## BaAgBi (P-6m2)
GGA-PBEsol results
ΘD (elastic): 176.6 K
measured: BaAgBi (P63/mmc): Debye temperature 173 K (single crystal, calorimetric, low-temperature Cp/T fit with T^3 and T^5 terms)

## Be3Hg2ZnTe6 (P3m1)
GGA-PBEsol results
ΘD (elastic): 207.2 K

## Zn5S4Te (I-4m2)
GGA-PBEsol results
ΘD (elastic): 314.7 K

## Rb2PdF3Br (Amm2)
GGA-PBEsol results
ΘD (elastic): 172.1 K